DFT results

According to PET-OMat-S (machine-learned potential), Zr3W3Al2C4 (P-3m1) has a compression modulus of 180 GPa.

At the CHGNet 0.3.0 (machine-learned potential) level, Ag1 La1 (Pm-3m, #221) shows a compression modulus of 49 GPa. When Ag1 La1 (Pm-3m) is measured, the bulk modulus is 48.9 GPa (270 K, from measured elastic constants).